HISS run on NbPtAl2 in P4/mmm, +0.75% uniaxial strain along [001] (remark: without LO-TO splitting) finished: highest optical phonon frequency at Γ = 350 cm-1
HSE06 run on rhombohedral Al4C3 in R-3m, -3% biaxial strain in the (10-10) plane finished: calculated minimum direct energy gap = 2.712 eV
PBEsol run on ScTi in P-6m2, 3 + 3 superlattice finished: theoretical density = 3.881 g/cc, average nearest-neighbor distance ⟨dNN⟩ = 2.913 Å, a-axis lattice constant = 3.075 Å, c lattice constant = 14.55 Å, average distance between Ti and its 12 nearest neighbours = 2.972 Å, average distance between Sc and its 12 nearest neighbours = 3.111 Å
SevenNet-l3i5 (machine-learned potential) run on VPbO2 in No. 166, -2% [11-20] uniaxial strain finished: atomic volume = 15 Å³ per atom
HSE06 run on C49 ZrSi2 finished: density of electronic states g(E) within roughly 0.2 eV on either side of the Fermi level = 0.208 states/eV per atom
HSE06 run on Ba2AgGa in R3m finished: calculated band gap = 0.0 eV
PBEsol run on Heusler Co2MnGa in No. 225, +0.8% [110] uniaxial strain finished: magnetic moment per atom = 1.0 μ_B/atom [experiment: unstrained Co2MnGa (Fm-3m): saturation moment per atom = 1.035 μB (5 K, magnetometry)]
LDA run on C in Fd-3m, +2.25% shear strain between [001] and [110] (remark: without LO-TO splitting) finished: highest optical phonon frequency at Γ = 1352 cm-1 [experiment: unstrained C (diamond, Fd-3m): highest zone-centre phonon = 1332 cm⁻¹ (single crystal, Raman)]
PET-OMat-S (machine-learned potential) run on GaAl6P3As4 in No. 12 finished: GH = 42.86 GPa, VRH Young's modulus = 109.9 GPa, VRH Poisson's ratio = 0.282, polycrystalline longitudinal sound velocity = 5.824 km s⁻¹, vt (polycrystal) = 3.211 km s⁻¹, θD^el = 407.9 K
HSE06 run on Mg6TiO8 in No. 225, -0.75% [001] uniaxial strain finished: lowest Γ-point phonon frequency excluding acoustic modes (imaginary reported as negative) = 191.2 cm-1
PBEsol run on Y6Al2N in No. 225 finished: formation energy = -0.6 eV/atom
PBEsol+DMFT run on half-Heusler TiIrAs, 8 GPa finished: calculated band gap = 1.0 eV
HSE06 run on HgSc2SeTe3 in No. 1 (remark: without LO-TO splitting) finished: highest optical phonon frequency at Γ = 277 cm-1
PBEsol run on Ba3InO in No. 221 finished: bulk modulus K = 36 GPa
r2SCAN run on LaAuGa2 in No. 166, biaxial ε∥ = +3%, (0001) plane finished: lowest Γ-point phonon frequency excluding acoustic modes (imaginary reported as negative) = 69.11 cm-1
PET-OMat-S (machine-learned potential) run on beta-Mg2Si finished: atomic volume = 22 Å³ per atom [experiment: volume = 21.34 Å³/atom (diffraction)]
PBEsol run on GaAl2BSb4 in Pmm2 finished: bulk modulus K = 60 GPa
PBEsol run on CdZn4Se4Te in R3m, +1.6% biaxial strain in the (11-20) plane finished: elastic strain energy = 3.898 meV/atom, average in-plane stress (tensile positive) = 1.595 GPa
LDA+SOC run on NaCl-type BaPo finished: calculated band gap = 0.5 eV
PBEsol run on VNi5 in No. 65 finished: density of electronic states g(E) within roughly 0.4 eV on either side of the Fermi level = 1.130 states/eV per atom, Γ-point frequency of the computational cell's topmost phonon branch = 303.0 cm-1
HSE06 run on YNi2Zn in No. 166 finished: bulk modulus K = 92 GPa
PET-MAD-S 1.6 (machine-learned potential) run on Sc2N in P63mc, +2.4% biaxial strain in the (11-20) plane (remark: without LO-TO splitting) finished: highest optical phonon frequency at Γ = 440 cm-1
SevenNet-l3i5+D3(BJ) (machine-learned potential) run on Ba2PSbO6 in No. 225 (remark: without LO-TO splitting) finished: highest optical phonon frequency at Γ = 688 cm-1
MACE-MPA-0 (machine-learned potential) run on CsNaOsO4 in No. 82, in the unit cell of RbNaOsO4 finished: lowest Γ-point phonon frequency excluding acoustic modes (imaginary reported as negative) = 73.25 cm-1